Computed values

wurtzite ZnTe (P63mc) | BLYP | V/N: 30.8 A^3/atom [observed: volume 27.59 Å³/atom (diffraction)]
YRu2GeP (#107) | DFT (PBEsol) | V/N: 16.3 A^3/atom
PtZrSe3Te (#156) | r2SCAN+rVV10 | V/N: 24.6 A^3/atom
Al5P4As (#119) | DFT (PBEsol) | V/N: 20.9 A^3/atom
Sr2Fe2OSe2F2 (#139) | HSE06 hybrid DFT | V/N: 17.6 A^3/atom
SnO2 (Ibam) | r2SCAN+D3(BJ) | V/N: 16.9 A^3/atom [observed: SnO2 (P42/mnm): volume 11.92 Å³/atom (diffraction)]
Sc2AgGa3 (P3m1) | r2SCAN+SOC | V/N: 18.4 A^3/atom
SrTiO3 (P21/m) | DFT (PBEsol) | V/N: 16.2 A^3/atom [observed: SrTiO3 (Pm-3m): volume 11.85 Å³/atom (diffraction)]
LiLu2TaO6 (P21/c) | r2SCAN meta-GGA | V/N: 11.6 A^3/atom
Sr2Ca4P3At3 (#12) | PET-MAD-S 1.6+D3(BJ) (machine-learned potential) | V/N: 32.3 A^3/atom
BaMgS2 (#63) | DFT (PBEsol) | V/N: 25.5 A^3/atom
TiNb5N3 (#8) | HSE06 hybrid DFT | V/N: 13.0 A^3/atom
Li2CdSiSe3Te (Cm) | PET-MAD-S 1.6 (machine-learned potential) | V/N: 25.4 A^3/atom
magnesium telluride (#160), (0001)-plane biaxial strain: -0.5% | DFT (PBEsol) | V/N: 33.2 A^3/atom [observed: unstrained MgTe (P63mc): volume 33.00 Å³/atom (diffraction)]
Cu2InGaS4 (#121) | r2SCAN meta-GGA | V/N: 19.8 A^3/atom
Al2NP (Pmn21), at 12 GPa | r2SCAN meta-GGA | V/N: 13.4 A^3/atom